DFT results

formula & space group & case & experiment & functional & remark & result \\
\hline
Gd$_{3}$Cu$_{4}$Ga$_{7}$ & C2/m & - & - & PBE+U & - & total magnetic moment per atom 1.55 Bohr magnetons per atom \\
ZrSeTe & P6$_{3}$mc & cell parameters taken from MoSeTe & - & PBE+D3(BJ) & - & D(E) averaged from about 0.2 eV below to about 0.2 eV above E$_{F}$ 0.892 states/eV per atom \\
In$_{2}$GaAlO$_{6}$ & Cm & +0.75% axial strain in the [010] direction & - & LDA & doubtful & reciprocal of the direction-averaged inverse hole effective mass 2.034 mₑ \\
Cr2PI & Pmn21 & - & - & SevenNet-l3i5 (machine-learned potential) & doubtful & heat of formation -0.20 eV atom⁻¹ \\
h-BN & P6$_{3}$/mmc & -0.8% axial strain in the [1$\bar{1}$00] direction & BN (hexagonal (layered), P63/mmc): smallest direct gap = 6.42 eV (film, 300 K, photocurrent excitation spectroscopy) & non-SCC DFTB+LJ (tight binding) & doubtful: the k-points may have missed a band edge, or a crossing of bands & theoretical minimum direct band gap 3.408 eV \\
BaSrTi$_{2}$O$_{6}$ & Cm & -1% axial strain in the [010] direction & - & PBEsol & - & average volume per atom 12.3 Å3/atom \\
wurtzite CuI & P6$_{3}$mc & - & volume = 28.51 Å³/atom (diffraction) & LDA & - & average volume per atom 26.2 Å3/atom \\
Zr$_{5}$Bi$_{3}$Sb & P6$_{3}$/mcm & - & - & PBE & - & average volume per atom 23.6 Å3/atom \\
Ge4S2SeTe & I-4m2 & - & - & revPBE & doubtful: it includes the strain energy of another functional's geometry & heat of formation -0.08 eV atom⁻¹ \\
SnS & Imm2 & -1.2% biaxial strain in the (010) plane & unstrained SnS (Pnma): volume = 24.54 Å³/atom (diffraction) & rev-vdW-DF2 & - & average volume per atom 24.1 Å3/atom \\
HfZrO$_{4}$ & Pc & (001)-plane biaxial strain: -0.5% & - & r2SCAN & doubtful & effective mass of electrons 2.02 mₑ \\
Na$_{3}$BrI$_{2}$ & P$\bar{3}$m1 & (0001)-plane biaxial strain: +2% & - & PBE & - & a-axis lattice constant 4.585 angstrom; unit-cell edge length c 10.82 angstrom; density 3.395 g cm⁻³; average distance from each atom to its closest neighbor 3.181 angstrom; shortest I–neighbor distance in the first coordination shell 3.251 angstrom; maximum first-shell I–neighbour separation r$_{max}$ 3.252 angstrom \\
In$_{2}$Ga$_{3}$As$_{5}$ & R3m & - & - & PBEsol & - & density 5.434 g cm⁻³; average distance from each atom to its closest neighbor 2.495 angstrom; a-axis lattice constant 4.123 angstrom; unit-cell edge length c 50.67 angstrom; average of the 4 shortest interatomic distances from the As site 2.529 angstrom \\
Cd$_{2}$AsI & P3m1 & - & - & PET-OMAD-S+D3(BJ) (machine-learned potential) & - & average volume per atom 31.1 Å3/atom \\
Na$_{3}$AsS$_{4}$ & P$\bar{4}$3m & cell parameters taken from Na$_{3}$TaS$_{4}$ & - & WC & - & theoretical energy gap 2.82 eV \\
BaCa2Ti3O9 & Cmmm & - & - & revPBE & doubtful & reciprocal of the direction-averaged inverse hole effective mass 1.194 mₑ \\
BiMnO$_{3}$ & R3 & - & - & PBEsol & not the ground state & heat of formation -1.45 eV atom⁻¹ \\
rutile RuO$_{2}$ & - & (001)-plane biaxial strain: -1.2% & - & r2SCAN & - & relative change in the (001) interplanar spacing 0.869 % \\
MoN & I4/mmm & - & - & PBE+D3(BJ) & - & mean Fermi velocity ⟨v$_{F}$⟩ 4.853 10⁵ m/s; energy relative to the NiAs-type phase 323.9 meV per atom \\
Hf3ZrS6Se2 & Pm & +1.5% biaxial strain in the (001) plane & - & optB86b-vdW & - & theoretical minimum direct band gap 0.710 eV \\
SnSiO4 & C2 & +2% biaxial strain in the (010) plane & - & LDA & doubtful & reciprocal of the direction-averaged inverse hole effective mass 6.223 mₑ \\
BeIBr & Ima2 & - & - & GW (G₀W₀@PBEsol) & - & theoretical minimum direct band gap 6.415 eV \\
hexagonal close-packed Ru & - & (0001)-plane biaxial strain: +1% & - & GFN1-xTB (tight binding) & - & min. optical phonon freq. at Γ (imag. as negative) 156.2 cm⁻¹ \\
Mg6ZnSe7 & R-3m & - & - & SevenNet-0 (machine-learned potential) & without LO-TO splitting & ω$_{max}$(Γ) 295 cm⁻¹ \\
ZrSe$_{2}$ & P$\bar{3}$m1 & - & - & r²SCAN+rVV10 & - & average volume per atom 25.6 Å3/atom \\
c-In$_{2}$O$_{3}$ & - & - & band gap = 2.93 eV (single crystal, photoelectron spectroscopy) & LDA & - & theoretical energy gap 1.03 eV \\
Mn$_{3}$Fe$_{5}$ & Cmm2 & at a pressure of 3 GPa & - & PET-OMat-S (machine-learned potential) & - & average volume per atom 11.1 Å3/atom \\
MgCdZn$_{2}$O$_{4}$ & P3m1 & (0001)-plane biaxial strain: +1.5% & - & PBEsol & - & theoretical minimum direct band gap 0.414 eV \\
RbLaPdO$_{3}$ & Imm2 & - & - & MACE-MPA-0 (machine-learned potential) & - & min. optical phonon freq. at Γ (imag. as negative) -100.3 cm⁻¹ \\
Mn6AuAlC2 & P4/mmm & - & - & MACE-MPA-0 (machine-learned potential) & - & C$_{44}$ 82.17 GPa \\
HfZrN & Cmmm & +2% axial strain in the [010] direction & - & r2SCAN & without LO-TO splitting & ω$_{max}$(Γ) 549 cm⁻¹ \\
Sr$_{2}$CuWO$_{6}$ & Fm$\bar{3}$m & - & Sr2CuWO6 (I4/m): volume = 12.32 Å³/atom (diffraction) & PBE & - & average volume per atom 12.8 Å3/atom \\